Calculated properties

ZnSiO$_{3}$ (Ibam, No. 72) by MS1 (remark: doubtful: a label or description may not fit the structure that was computed) => V/N 14 Å³/atom; vs measured: ZnSiO3 (C2/c): volume 11.05 Å³/atom (diffraction)
Ta$_{11}$Cr intermetallic (Cmmm, No. 65) by r2SCAN => near-Fermi-level density of states (DOS, window half-width ≈ 0.4 eV) 1.196 states/eV per atom
Ru$_{2}$NiGa$_{2}$ intermetallic (I4mm, No. 107) by r2SCAN => heat of formation -0.2 eV atom⁻¹
cadmium sulfide CdS (I$\bar{4}$m2, No. 119), on the lattice of MnS by HSE03 => average electron effective mass 0.17 mₑ; vs measured: unstrained CdS (P63mc): electron mass 0.2 m_e (at Γ)